DFT results

PtNi3Si4 (Pm), -1.5% biaxial strain in the (001) plane, other dimensions held; PBEsol; density of states N(E) averaged over approximately EF ± 0.2 eV: 0.266 states/eV per atom; ΔE vs. the undeformed cell: 8.679 meV atom⁻¹; avg. in-plane stress (+ = tension): -7.132 GPa
MgSnO2 (Imma), -3.6% uniaxial strain along [010]; r2SCAN+D3(BJ) (remark: doubtful); hole effective mass (harmonic mean over directions): 0.936 m0
PrNi2B2C (I4/mmm), +1.2% biaxial strain in the (110) plane; SevenNet-0 (machine-learned potential); volume: 11.7 Å3/atom
B1 MgSe; GW (G₀W₀@PBE); calculated minimum direct energy gap: 3.710 eV; vs observed: MgSe (zincblende, F-43m): band gap 4.0 eV
Mg6S3Se2Te (Cm); PBE0@PBE; calculated minimum direct energy gap: 3.631 eV
Y2GeSiO7 (Pm); MACE-MPA-0 (machine-learned potential); volume: 13.8 Å3/atom
NaBiS2 (R-3m), -1.5% biaxial strain in the (0001) plane, other dimensions held; PET-OMAD-S (machine-learned potential); ΔE vs. the undeformed cell: 3.704 meV atom⁻¹; avg. in-plane stress (+ = tension): -1.722 GPa
Ru2Rh (Cmcm), -3% biaxial strain in the (100) plane, other dimensions held; r²SCAN; density of states N(E) averaged over approximately EF ± 0.2 eV: 0.741 states/eV per atom; ΔE vs. the undeformed cell: 67.28 meV atom⁻¹; avg. in-plane stress (+ = tension): -28.16 GPa
LiRhAl2 (Fm-3m); r²SCAN (remark: without LO-TO splitting); ω_max(Γ): 463 cm⁻¹
MoSSe (P-6m2), +1% uniaxial strain along [0001]; PBE+D3(BJ) (remark: without LO-TO splitting); ω_max(Γ): 456 cm⁻¹; vs observed: MoSSe (Janus 2H-type monolayer, P3m1): highest zone-centre phonon 444 cm⁻¹ (monolayer, 10 K, Raman)
rhombohedral Bi2Se3 (R-3m), +3% biaxial strain in the (0001) plane, other dimensions held; GFN1-xTB (tight binding) (remark: without LO-TO splitting); ω_max(Γ): 202 cm⁻¹; vs observed: unstrained Bi2Se3 (rhombohedral alpha, R-3m): highest zone-centre phonon 172 cm⁻¹ (single crystal, Raman spectroscopy)
MgMnOSe (Pm); PBEsol; net magnetic moment μ: 0.00 μB/atom
ZrTi3O8 (Cmmm), -0.8% biaxial strain in the (010) plane; PBE (remark: doubtful); electron band mass: 1.02 m0
Al3B5As8 (Pm); PBE+D3(BJ) (remark: doubtful: it includes the strain energy of another functional's geometry); formation energy per atom: 0.19 eV atom⁻¹
A15 V3Ga, +3.38% shear strain between [110] and [001]; PBE; density of states N(E) averaged over approximately EF ± 0.2 eV: 1.747 states/eV per atom
Pd3Fe2Ge4O14 (P321); r²SCAN; maximum atom-resolved spin moment: 3.900 μ_B
Sr2TiRuO6 (I4/m), +0.8% biaxial strain in the (001) plane; PBE; density of states N(E) averaged over approximately EF ± 0.2 eV: 0.250 states/eV per atom; degree of spin polarisation around EF: -78.89 %; maximum atom-resolved spin moment: 1.371 μ_B; ΔE vs. the undeformed cell: 1.291 meV atom⁻¹; avg. in-plane stress (+ = tension): 2.350 GPa
B2 TiRu, -1.2% uniaxial strain along [110]; PBE (remark: without LO-TO splitting); ω_max(Γ): 227 cm⁻¹
CoAl2O4 spinel; WC (remark: not the ground state); calculated electronic band gap: 0.68 eV; vs observed: CoAl2O4 (Fd-3m): band gap 3.9 eV (powder, nanostructure, diffuse reflectance)
KLaFeBiO6 (F-43m), on the lattice of KLaFeNbO6; PBEsol; density of states N(E) averaged over approximately EF ± 0.2 eV: 0.537 states/eV per atom; degree of spin polarisation around EF: -86.06 %; maximum atom-resolved spin moment: 2.057 μ_B
GeSSe, ultrathin sheet; HSE06@PBE (remark: doubtful); ionization potential: 5.96 eV
Ca3SiO (Imma), -2% biaxial strain in the (001) plane; PBE; volume: 20.5 Å3/atom; vs observed: unstrained Ca3SiO (Pnma): volume 20.98 Å³/atom (diffraction)
Na2Ge2Se5 (Cmcm); PBEsol; volume: 27.2 Å3/atom; vs observed: volume 27.66 Å³/atom (diffraction)
MnGeO3 (R3c), at 10 GPa; PBEsol+U (remark: not the ground state); volume: 9.7 Å3/atom; vs observed: MnGeO3 (Pbca) at ambient pressure: volume 12.07 Å³/atom (diffraction)